C6H6N2O2S (P-1): calculated and measured properties

### Volume
| source | value | notes |
|---|---|---|
| r2SCAN+rVV10 | 10.05 Å³/atom | calculated |
| MACE-MPA-0+D3(BJ) (machine-learned potential) | 11.25 Å³/atom | calculated |
| r2SCAN+D3(BJ) | 10.18 Å³/atom | calculated |
| rVV10 | 10.27 Å³/atom | calculated |
| experiment | 10.93 Å³/atom | 293 K, diffraction |